## LaYO3 (space group P3m1, trigonal)
rSCAN results
remark: doubtful: it includes the strain energy of another functional's geometry
energy of formation: -3.73 eV/atom

## ordered ZnS0.25Se0.75 (space group Pmm2, orthorhombic)
rev-vdW-DF2 results
volume: 20.8 Å³/atom

## In5AlP2Sb4 (space group P3m1, trigonal)
PET-OMAD-S (machine-learned potential) results
elastic constant C44: 18.73 GPa
Poisson's ratio (Hill average): 0.312
Vickers hardness (empirical estimate): 3.095 GPa
longitudinal speed of sound in a polycrystal: 3.782 km/s
transverse speed of sound in a polycrystal: 1.977 km/s
elastic Debye temperature: 211.1 K

## CSiO4 (space group F-43m, cubic)
DFT-PBEsol results
volume: 13.5 Å³/atom

## InGa3Se2S2 (space group P3m1, trigonal), -1.5% uniaxial strain along [1-100]
DFT (LDA) results
volume: 22.9 Å³/atom

## Mg2Mn3AlTe8 (space group R-3m, rhombohedral)
SevenNet-0 (machine-learned potential) results
lowest optical phonon at the zone centre (negative if imaginary): 17.33 cm⁻¹

## Ga4Al2P3As3 (space group P3m1, trigonal)
DFT-PBE results
energy of formation: -0.42 eV/atom

## LiMgPtSn (space group F-43m, cubic)
DFT-r2SCAN results
lowest optical phonon at the zone centre (negative if imaginary): 116.0 cm⁻¹

## Hf3Zr2S3Se7 (space group P3m1), +1.5% biaxial strain in the (0001) plane
r²SCAN+D3(BJ)-ATM results
calculated smallest direct gap: 1.397 eV

## Pb2SnTiO6 (space group Pmm2, orthorhombic)
GW (G0W0@PBEsol) results
calculated smallest direct gap: 3.290 eV

## KLaSn2O6 (space group P4/mmm, tetragonal)
DFT-PBE results
bulk modulus: 145 GPa

## CdI2-type MgBr2, -1% biaxial strain in the (0001) plane
DFT-r2SCAN results
calculated smallest direct gap: 5.240 eV
expt.: unstrained MgBr2 (P-3m1): band gap 8.2 eV

## ZrIn8 (space group I4/mmm, tetragonal)
DFT (LDA) results
density of states within about 0.2 eV of the Fermi level: 0.732 states/eV per atom

## InB4AlN6 (space group P3m1, trigonal)
DFT-PBEsol results
calculated band gap: 0.00 eV

## PbSeO3, sheet, -1.5% biaxial strain in its plane
DFT-PBEsol results
electron affinity: 2.17 eV

## AuScF4 (space group Cmmm)
PBE+D3(BJ) results
remark: doubtful
hole mass (harmonic mean over directions): 2.273 m_e

## TiC (space group P63/mmc, hexagonal)
DFT (LDA) results
density of states within about 0.2 eV of the Fermi level: 0.132 states/eV per atom

## anatase HfO2 (space group I41/amd)
SevenNet-0 (machine-learned potential) results
volume: 14.2 Å³/atom
expt.: HfO2 (P21/c): volume 11.53 Å³/atom (diffraction)

## CrFe3O6 (space group R3, rhombohedral)
DFT-PBE results
density: 5.199 g/cm³
mean distance to the nearest neighbour: 1.940 Å
lattice constant a: 5.026 Å
lattice constant c: 13.82 Å
mean distance from the Cr site to its 6 nearest neighbours: 1.968 Å

## PdReSe4 (space group P3m1), at 0.5 GPa
rev-vdW-DF2 results
density of states within about 0.2 eV of the Fermi level: 0.670 states/eV per atom
spin polarisation near the Fermi level: 61.62 %
largest spin moment on one atom: 0.810 μB

## TiSiC2 (space group R3m, rhombohedral), -1.5% biaxial strain in the (0001) plane
DFT-r2SCAN results
calculated band gap: 1.50 eV

## GeSi5C6 (space group P3m1, trigonal), -1.5% biaxial strain in the (0001) plane
DFT-PBE results
energy relative to the unstrained cell: 8.731 meV/atom
mean in-plane stress, positive in tension: -8.902 GPa

## Janus SnSSe (space group P3m1)
DFT (LDA) results
volume: 23.0 Å³/atom

## PdCo3Si4 (space group Pm, monoclinic)
DFT-PBE results
energy of formation: -0.52 eV/atom